cubic FeCo2Ga (Fm-3m), +0.8% (001) biaxial strain by HSE03 => total magnetic moment per atom 1.5 μ_B/atom; vs experiment: unstrained FeCo2Ga (Fm-3m): saturation moment per atom = 1.292 μB
monoclinic Ni2NbPO7 (Cm) by PBEsol (remark: not the ground state) => shear sound speed (polycrystalline) 3.094 km s⁻¹, elastic Debye temperature θD 457.1 K
tetragonal Ta3W2 (I4/mmm) by EAM (force field) => mean atomic volume 17 Å3/atom
tetragonal LaPdGa5 (P4/mmm) by HSE06 (remark: doubtful) => mean density of states in a window of roughly ±0.2 eV centred on EF 0.350 states/eV per atom
tetragonal CdGa2O4 (P-42m), +1.2% (001) biaxial strain by r2SCAN0 => computed bandgap 4.1 eV; vs experiment: unstrained CdGa2O4 (Fd-3m): band gap = 3.5 eV (powder, diffuse reflectance)
monoclinic BiInTe3 (P2_1/m) by PBEsol => formation energy -0.2 eV per atom
Y2In2Se5S (Cm), -4.5% uniaxial strain along [001], other dimensions held by HSE06+D3(BJ) => computed bandgap 1.4 eV
cubic Mn2CoIn (F-43m) by PBEsol (remark: not the ground state) => min. optical phonon freq. at Γ (imag. as negative) 155.7 1/cm
Ga7NAs6 (R3) by AK13 => harmonic average of the effective mass of holes over crystal directions 0.187 m0
trigonal Mg4SnSiO8 (P3m1) by rigid-ion Morse (force field) => mean atomic volume 12 Å3/atom
AsAt3 (R-3) by r2SCAN+D3(BJ) => mean atomic volume 40 Å3/atom
rhombohedral Ba2AgAs (R-3m) by PET-OMAD-S (machine-learned potential) => shear modulus (VRH average) 10.99 GPa, isotropic Young's modulus in the Voigt–Reuss–Hill (VRH) scheme 28.45 GPa, C11 40.29 GPa, C12 14.12 GPa, C13 18.53 GPa, C33 26.77 GPa